Simulation summary

## TiNbO4 in Cmmm, -1% (100) biaxial strain
GGA-PBEsol results
DOS within ~0.2 eV of E_F: 0.541 states/eV per atom
strain energy: 4.183 meV per atom
half-trace of the in-plane stress tensor (compression negative): -6.135 GPa

## Y2O3 in R-3c, (11-20)-plane biaxial strain: -2.4%, cell clamped out of plane
WC results
remark: doubtful
hole effective mass m_h* harmonically averaged over directions: 1.637 m_0

## Pt5Ni3 in Cmm2, +1% biaxial strain in the (100) plane
MEAM (force field) results
strain energy: 2.795 meV per atom
half-trace of the in-plane stress tensor (compression negative): 3.264 GPa

## Cu3PS2Se2 in C2
PET-OMat-S (machine-learned potential) results
remark: without LO-TO splitting
top zone-centre optical mode: 411 cm-1

## ReTcO6 in P4/mmm
PET-OMat-S (machine-learned potential) results
VRH shear modulus G: 119.6 GPa
polycrystalline Young's modulus (Hill): 304.0 GPa
stiffness matrix element C11: 373.3 GPa
stiffness matrix element C12: 234.2 GPa
stiffness matrix element C13: 52.63 GPa
stiffness matrix element C33: 569.1 GPa

## AgCu2Al in R3m, lattice parameters set to CoCu2Al values
GGA-PBEsol results
DOS within ~0.2 eV of E_F: 0.254 states/eV per atom
⟨v_F⟩: 8.328 10⁵ m/s
Drude plasma energy ħω_p averaged over directions: 6.960 eV
in-plane Drude plasma frequency: 6.620 eV
Drude ħω_p (c-axis component): 7.594 eV
mean ρ_0 × λ over crystal directions: 9.993 10⁻¹⁶ Ω m²

## WSiC2 in P-4m2
DFT-LDA results
enthalpy of formation: 0.45 eV/atom

## TiSi4C5 in P3m1
GFN1-xTB (tight binding) results
stiffness matrix element C13: 95.77 GPa
stiffness matrix element C33: 355.2 GPa
stiffness matrix element C44: 68.91 GPa

## NbSeI2, sheet
GGA-PBEsol results
VBM depth below vacuum: 5.21 eV

## W2Ni in I4/mmm, lattice parameters set to W2Mo values
GGA-PBEsol results
DOS within ~0.2 eV of E_F: 1.433 states/eV per atom
⟨v_F⟩: 2.196 10⁵ m/s

## Sc2PN in P4/mmm
MACE-MPA-0 (machine-learned potential) results
enthalpy of formation: -1.29 eV/atom

## rutile HfO2 in P42/mnm
PBE0@PBE results
calculated energy band gap: 6.60 eV
lab value: HfO2 (monoclinic, P21/c): band gap 5.7 eV

## GaAlN2 in P3m1, uniaxial [0001] strain of +3%
GGA-PBEsol results
unit-cell edge length a: 3.130 Å
lattice parameter c: 5.248 Å
ρ: 4.652 g cm⁻³
average nearest-neighbor distance: 1.922 Å
minimum distance from N to its nearest neighbors: 1.910 Å
longest N–neighbour distance in the first coordination sphere: 1.992 Å

## orthorhombic MgGeN2 in Pna21, +2% uniaxial strain along [010]
HSE06@PBE results
calculated energy band gap: 3.99 eV
lab value: MgGeN2 (Pna21): band gap 4.28 eV (film, optical transmittance)

## Zn2Bi in I41/amd
r²SCAN results
DOS within ~0.2 eV of E_F: 0.416 states/eV per atom

## Sc2InN3 in P-3m1
DFT-LDA results
mean atomic volume: 11.3 A^3/atom

## CaCu5 in P6/mmm, (0001)-plane biaxial strain: +1.5%, cell clamped out of plane
GGA-PBEsol results
remark: doubtful
strain energy: 3.629 meV per atom

## ilmenite-type MgSnO3
DFT-LDA results
remark: doubtful: it includes the strain energy of another functional's geometry
enthalpy of formation: -2.27 eV/atom

## wurtzite GaN in P6_3mc, uniaxial [11-20] strain of +1%
GFN1-xTB (tight binding) results
remark: without LO-TO splitting
top zone-centre optical mode: 460 cm-1
lab value: unstrained GaN (P63mc): highest zone-centre phonon 692 cm⁻¹ (300 K, inelastic x-ray scattering)

## HgZnS2 in P6_3mc, +2.25% strain along [1-100], no Poisson relaxation
r²SCAN results
calculated direct band gap: 0.719 eV

## In6S7 in P2_1/m
GGA-PBE results
remark: doubtful: it includes the strain energy of another functional's geometry
enthalpy of formation: -0.53 eV/atom

## Ca7CoPb2O12 in C2
PBE+U results
unit-cell edge length a: 9.838 Å
length of lattice vector b: 9.705 Å
lattice parameter c: 6.796 Å
lattice parameter β (conventional cell): 94.40 deg

## BP in F-43m, lattice parameters set to BAs values
GGA-PBEsol results
calculated energy band gap: 1.33 eV
lab value: unstrained BP (F-43m): band gap 2.1 eV

## Sr2RuSnO6 in C2/m
SCAN results
DOS within ~0.2 eV of E_F: 0.411 states/eV per atom
DOS spin polarization near E_F: -100 %
maximum local spin moment: 1.431 μ_B

## TaReS3Te in P3m1
PBE+D3(BJ) results
mean atomic volume: 19.8 A^3/atom

## Ag2WO4 in Fd-3m, lattice parameters set to Na2WO4 values
GGA-PBEsol results
calculated energy band gap: 1.42 eV
lab value: unstrained Ag2WO4 (Fd-3m): band gap 3.21 eV (powder, diffuse reflectance)

## ScGaAl2N4 in P-42m, -1.6% (001) biaxial strain
B3LYP results
calculated direct band gap: 5.286 eV

## TaNbC2 in P4/mmm, +0.75% uniaxial strain along [110]
TPSS results
mean atomic volume: 11.3 A^3/atom

## ScAlO3 in I4/mcm
r²SCAN results
enthalpy of formation: -3.39 eV/atom

## Ta2CN in Imm2, ordered, space group Imm2, 75% unlike pairs
GGA-PBE results
remark: doubtful: it includes the strain energy of another functional's geometry
total energy minus that of the Imm2 configuration in which 62% of pairs are unlike: -6.006 meV per atom

## Sr2Mn17C3 in R-3m
GGA-PBE results
maximum local spin moment: 2.030 μ_B

## BAlAsSb in R3m
DFT-LDA results
lowest zone-center optical phonon frequency (negative if imaginary): 79.05 cm-1